First-principles data

formula & symmetry & system & method & remark & result & lab value \\
\hline
half-Heusler VFeSb & - & - & DFT-LDA & - & ν_H 0.335; longitudinal acoustic velocity (polycrystalline average) 6.112 km/s; shear sound speed (polycrystalline) 3.044 km/s; Debye temperature Θ_D from the average sound velocity 408.7 K & - \\
lithium arsenide (Li3As) & Fm-3m & - & GGA-PBEsol & - & ν_H 0.176; longitudinal acoustic velocity (polycrystalline average) 5.547 km/s; shear sound speed (polycrystalline) 3.479 km/s; Debye temperature Θ_D from the average sound velocity 469.9 K & - \\
LiZnP & F-43m & - & GGA-PBE & - & ν_H 0.188; longitudinal acoustic velocity (polycrystalline average) 6.064 km/s; shear sound speed (polycrystalline) 3.758 km/s; Debye temperature Θ_D from the average sound velocity 490.5 K & - \\
intermetallic W2CoNi & Pmmm & - & GGA-PBE & - & ν_H 0.307; longitudinal acoustic velocity (polycrystalline average) 5.329 km/s; shear sound speed (polycrystalline) 2.814 km/s; Debye temperature Θ_D from the average sound velocity 395.4 K & - \\
L12 Ni3Ge & - & - & DFT-LDA & - & ν_H 0.311; longitudinal acoustic velocity (polycrystalline average) 6.287 km/s; shear sound speed (polycrystalline) 3.294 km/s; Debye temperature Θ_D from the average sound velocity 499.4 K & - \\
rock salt ScN & Fm-3m & - & GGA-PBEsol & - & ν_H 0.190; longitudinal acoustic velocity (polycrystalline average) 9.970 km/s; shear sound speed (polycrystalline) 6.166 km/s; Debye temperature Θ_D from the average sound velocity 906.7 K & Debye temperature 721 K \\
C15 ScAl2 & Fd-3m & - & GGA-PBEsol & - & ν_H 0.182; longitudinal acoustic velocity (polycrystalline average) 7.892 km/s; shear sound speed (polycrystalline) 4.919 km/s; Debye temperature Θ_D from the average sound velocity 618.4 K & - \\
antifluorite Mg2Ge & Fm-3m & - & DFT-LDA & - & ν_H 0.185; longitudinal acoustic velocity (polycrystalline average) 6.065 km/s; shear sound speed (polycrystalline) 3.771 km/s; Debye temperature Θ_D from the average sound velocity 447.9 K & Debye temperature 363 K \\
galena (PbS) & Fm-3m & - & GGA-PBEsol & - & ν_H 0.268; longitudinal acoustic velocity (polycrystalline average) 3.677 km/s; shear sound speed (polycrystalline) 2.071 km/s; Debye temperature Θ_D from the average sound velocity 232.6 K & Poisson's ratio 0.276 (isotropic average of measured elastic constants), longitudinal speed of sound 3460 m/s (NaCl type), transverse speed of sound 1910 m/s (NaCl type), Debye temperature 227 K (200 K, calorimetric) \\
intermetallic Ni3Pt & Pm-3m & cell parameters taken from Ni3Fe & r2SCAN meta-GGA & doubtful & ν_H 0.328; longitudinal acoustic velocity (polycrystalline average) 6.096 km/s; shear sound speed (polycrystalline) 3.085 km/s; Debye temperature Θ_D from the average sound velocity 465.0 K & - \\
S & Pm-3m & - & vdW-DF-cx & - & ν_H 0.410; longitudinal acoustic velocity (polycrystalline average) 6.110 km/s; shear sound speed (polycrystalline) 2.384 km/s; Debye temperature Θ_D from the average sound velocity 312.5 K & S (amorphous, glassy): Poisson's ratio 0.379 (273 K); S (α, orthorhombic, Fddd): Debye temperature 527 K (298 K) \\
aluminum nitride (AlN) & F-43m & - & PBEsol+D3(BJ) & - & ν_H 0.259; Vickers hardness predicted by an empirical model 18.05 GPa; longitudinal acoustic velocity (polycrystalline average) 10.56 km/s; shear sound speed (polycrystalline) 6.021 km/s; Debye temperature Θ_D from the average sound velocity 915.1 K & AlN (P63mc): Poisson's ratio 0.24 (ceramic, substrate material), Knoop hardness 1230 kgf/mm², or 12.06 GPa (100 g load), longitudinal speed of sound 10.4 km/s, transverse speed of sound 6.27 km/s (ceramic, density 3.23 g/cm3); AlN (hexagonal, P63mc): Debye temperature 950 K (from elastic constants, from polycrystalline elastic constants) \\
titanium cobalt silicide (Ti3CoSi8) & Pm-3m & - & GGA-PBEsol & - & ν_H 0.371; longitudinal acoustic velocity (polycrystalline average) 6.348 km/s; shear sound speed (polycrystalline) 2.878 km/s; Debye temperature Θ_D from the average sound velocity 382.6 K & - \\
barium lanthanum titanium oxide (BaLaTi2O6) & Fm-3m & - & DFT-LDA & - & ν_H 0.270; longitudinal acoustic velocity (polycrystalline average) 7.397 km/s; shear sound speed (polycrystalline) 4.151 km/s; Debye temperature Θ_D from the average sound velocity 602.6 K & - \\
intermetallic FeGa4 & Im-3m & - & MACE-MPA-0 (machine-learned potential) & - & ν_H 0.220; longitudinal acoustic velocity (polycrystalline average) 5.157 km/s; shear sound speed (polycrystalline) 3.091 km/s; Debye temperature Θ_D from the average sound velocity 398.4 K & - \\
yttrium boride (YB6) & Pm-3m & - & GGA-PBEsol & - & ν_H 0.304; longitudinal acoustic velocity (polycrystalline average) 8.687 km/s; shear sound speed (polycrystalline) 4.607 km/s; Debye temperature Θ_D from the average sound velocity 719.5 K & Debye temperature 706 K (CaB6-type cubic, single crystal, calorimetric, low-temperature specific heat) \\